Simulation summary

crystal & space group & theory & V/N [Å³/atom] & observed \\
\hline
barium carbonate & R3m & GGA-PBE & 15.7 & BaCO3 (Pnma): volume = 15.22 Å³/atom (diffraction) \\